Simulation summary

cubic hafnium molybdate [P213]; r²SCAN; orientation-averaged dn/dp 4.89 10⁻³ per GPa; maximum stress-optic constant C 8.03 per TPa; maximum M2 (longitudinal acoustic mode) 2.20 10⁻¹⁵ s³/kg; maximum Brillouin figure of merit n⁷p²/(ρv) 126.2 10⁻⁹ m² s/kg
cubic Ni2CdIn [Fm-3m]; r²SCAN; formation energy from the elements -0.04 eV per atom
monoclinic Y4ZrRuRhN [C2], (111)-oriented surface; r²SCAN; specific surface energy 1.36 J m-2
ZnB2O4 [I-4]; r²SCAN; magnetization M 0.00 Bohr magnetons per atom
rhombohedral calcium metagermanate (CaGeO3) [R-3]; r²SCAN; calculated band gap Eg 4.70 eV
monoclinic Ir2Pt3P10 [Pc]; HSE; calculated smallest direct gap 1.50 eV; calculated Eg^SOC 1.22 eV
Na2BiSbSe4 [Cm], (010) surface; r²SCAN; specific surface energy 0.41 J m-2
monoclinic Zn5Se3Cl4 [C2/m]; a calculation of effective masses (r2SCAN on HSE06's structure, without spin-orbit coupling) (remark: or more); largest principal effective mass of holes 50 m_0
monoclinic MgMnF4 [P21/c]; r2SCAN+U; bulk modulus B0 97 GPa
trigonal KTl5O3 [P31m]; HSE06 with spin-orbit coupling; calculated band gap Eg 1.63 eV
trigonal lithium calcium orthophosphate (LiCaPO4) [P31c]; GGA-PBEsol; ρ_calc 2.90 g/cm^3
BaSrSi [F-43m], (111) surface; r2SCAN+rVV10; specific surface energy 0.46 J m-2
tetragonal Sc5Bi4Te [I4/m]; r2SCAN+rVV10; ρ_calc 7.46 g/cm^3; signed distance to the hull of all other phases (positive above) 8 meV atom⁻¹; E_coh 4.34 eV per atom; density of states at the Fermi energy 0.29 per eV per atom
Dy9H11S8 [R-3m]; r2SCAN+rVV10; cell volume per atom 14.4 A^3/atom
rhombohedral K2Mo3ReO12 [R-3m]; phonons alone in PBEsol, at 300 K; electron mean free path at 300 K 22.2 nm
rhombohedral ordered Hg0.75Cd0.25Zr0.125Ti0.875O3 [R3]; r2SCANh; calculated Eg^SOC 3.15 eV; ρ_calc 8.00 g/cm^3; signed distance to the hull of all other phases (positive above) 84 meV atom⁻¹
monoclinic Ca2CrNbO6 [P21/c]; r2SCAN+U; average linear thermal expansivity at T = 300 K from a full QHA calculation with r2SCAN+U 8.3 ppm/K; r²SCAN+U fraction of the positive part of CTE(300 K) compensated by modes with γi < 0 0.00 %
RbAgIn2Te4 [C2/c], temperature: 300; Boltzmann equation in r2SCAN; isotropic average of the lattice thermal conductivity tensor at 300 K (Boltzmann transport, r2SCAN meta-GGA) 0.34 W m-1 K-1; lowest directional κL at 300 K (r2SCAN, phonon BTE) 0.21 W m-1 K-1; lattice thermal conductivity anisotropy ratio κ_max/κ_min at 300 K (BTE, r2SCAN) 1.98; mean fractional phonon linewidth ⟨Γ/ω⟩ at T = 300 K from r²SCAN 4.2 %; off-diagonal share of κ_lat at 300 K with the r2SCAN meta-GGA 42 %
cubic Cs2Mg8Te9 [Pm-3m]; r2SCAN+rVV10; G 10 GPa; Young's modulus (Y) 26 GPa
InMo3Te3 [P63/m]; r2SCAN+rVV10; magnetization M 0.00 Bohr magnetons per atom
cubic Ra3Bi4O12 [Im-3m]; r²SCAN; G 75 GPa; Young's modulus (Y) 186 GPa
cubic Sc2RuAl [Fm-3m], (111)-oriented surface; r²SCAN; specific surface energy 1.57 J m-2
rock-salt yttrium(III) nitride; HSE; calculated smallest direct gap 1.56 eV [measured: smallest direct gap 1.45 eV (powder, optical absorption edge)]
hexagonal ScW2C3 [P63/mmc], (10-10)-oriented surface; r²SCAN; work function φ 4.18 eV
cubic Rb4B6Sb11 [F23]; HSE; calculated band gap Eg 1.03 eV
hexagonal NaTaO2 [P63/mmc]; r²SCAN; lattice contribution to the thermal conductivity at 300 K, maximized over direction (Boltzmann equation, r2SCAN functional) 65.13 W m-1 K-1
orthorhombic LiY2AlB8 [Amm2], (111)-oriented surface; r²SCAN; specific surface energy 2.07 J m-2
hexagonal Zr5Sn3S [P63/mcm]; r²SCAN; ρ_calc 7.38 g/cm^3; signed distance to the hull of all other phases (positive above) -69 meV atom⁻¹; E_coh 5.54 eV per atom; density of states at the Fermi energy 0.40 per eV per atom
orthorhombic indium(II) sulfide (InS) [Pbca], temperature: 600, bands: hse06, carriers: holes, doping: 19; perturbation theory (r2SCAN); electronic dielectric constant supplied to AMSET 7.3
hexagonal beryllium telluride (BeTe) [P63mc]; G0W0 with spin-orbit coupling; calculated band gap Eg 3.16 eV [measured: BeTe (zincblende, F-43m): band gap 2.7 eV]
orthorhombic K2AgAlAs2 [Ibam]; r²SCAN; wavenumber of the strongest IR band 259 cm^-1; band strength A of the most intense infrared absorption 534 km/mol per formula unit; total integrated infrared absorption intensity per unit volume 8.21 km/mol per Å³; fraction of the total IR intensity in the strongest line 43 %; highest zone-centre vibrational wavenumber excluding the longitudinal-optical (LO) shift 344 cm^-1
SiP [C2/m]; HSE; calculated smallest direct gap 0.87 eV; ρ_calc 2.17 g/cm^3; signed distance to the hull of all other phases (positive above) 48 meV atom⁻¹ [measured: SiP (Cmc21): band gap 1.71 eV, density 2.4 g/cm³ (powder)]